SnAs₄Se₇ (P3̄m1)
functional: B1WC
calculated band gap: 0.75 eV

Mo5Ge3 (I4/mcm), -0.75% uniaxial strain along [001]
functional: HISS
calculated band gap: 0.00 eV
experiment: unstrained Mo5Ge3 (I4/mcm): band gap 0 eV (metallic, no gap)

Np (P4/nmm), +3.6% biaxial strain in the (001) plane
functional: HSE06
calculated band gap: 0.00 eV
experiment: unstrained Np (β, P4/nmm): band gap 0 eV (metallic, no gap)

LuScNi2Ga4 (Amm2)
functional: HSE12
calculated band gap: 0.00 eV

Mo₅Ag₃ (C2/m)
functional: r2SCAN
calculated band gap: 0.00 eV

Ca4CuO5 (I4/m)
functional: BEEF-vdW
calculated band gap: 0.00 eV

Ni₇Ge (P6̄m2), +1.2% biaxial strain in the (0001) plane
functional: r2SCAN
calculated band gap: 0.00 eV

LaScAg₂Cd₂P₄ (P3m1)
functional: PBE0
calculated band gap: 1.73 eV

h-BN (P6₃/mmc), -3% biaxial strain in the (0001) plane
functional: HSE06@PBE
calculated band gap: 5.06 eV
experiment: unstrained BN (h-BN, P63/mmc): band gap 5.9 eV (approximate)

SmSF (P4/nmm), at 16 GPa
functional: mTASK
calculated band gap: 0.00 eV
experiment: SmSF (P4/nmm) at ambient pressure: band gap 2.53 eV (optical absorption edge)

Pb₃SiO₅ (I4/mcm), on the lattice of Ba3SiO5
functional: HSE06
calculated band gap: 2.73 eV

NaBaZrNbO₆ (F4̄3m)
functional: r2SCAN
calculated band gap: 2.88 eV

ordered ReS₀.₅Se₀.₅Te (P3m1)
functional: rev-vdW-DF2
calculated band gap: 0.00 eV

TaRuCoGa (P4/nmm)
functional: PBEsol
calculated band gap: 0.00 eV

MgPb₃TeS₂Se (P1), at 1.5 GPa
functional: mBJ
calculated band gap: 1.05 eV

K₂PdS₂ (Pbam)
functional: RS-DDH
calculated band gap: 2.48 eV